Calculated properties

NZP-type RbTi2P3O12 was studied in LDA, where its a equals 8.285 Å and its unit cell dimension c equals 23.363 Å. Experiment gives it a = 8.29, c = 23.53 Å (295 K, diffraction).

Within PBEsol, hexagonal Be in P63/mmc is found to have an a of 2.254 Å and a unit cell dimension c of 3.560 Å. In experiments on it, a = 2.285, c = 3.583 Å (hcp).

defect chalcopyrite In2HgTe4 in I-4 was studied in revPBE, where its a equals 6.527 Å and its unit cell dimension c equals 12.861 Å. When it is measured, a = 6.206 Å (tetragonal, chalcopyrite type).

orthorhombic Ba3GeS5 in Pnma was studied in HSE06, where its a equals 12.106 Å, its b lattice parameter equals 9.571 Å and its unit cell dimension c equals 8.691 Å. Measurements on it find a = 12.053, b = 9.55, c = 8.598 Å (296 K, diffraction, on the paper's own axes).

Zr5Pb3 in P63/mcm was studied in rVV10, where its a equals 8.714 Å and its unit cell dimension c equals 5.909 Å. Experimentally, it has a = 8.529, c = 5.864 Å (D8_8).

8H hexagonal perovskite Ta3Ba4LiO12 was studied in HSE06, where its a equals 5.791 Å and its unit cell dimension c equals 19.136 Å. When Ta3Ba4LiO12 (P63mc) is measured, a = 5.802, c = 19.085 Å (8H perovskite).

rhombohedral Bi2Te3 was studied in r²SCANh, where its a equals 4.400 Å and its unit cell dimension c equals 32.513 Å. Experiment gives it a = 4.38, c = 30.57 Å.

hexagonal Co3V in P63/mmc was studied in LAK, where its a equals 5.128 Å and its unit cell dimension c equals 12.925 Å. In experiments on it, a = 5.032, c = 12.27 Å (diffraction).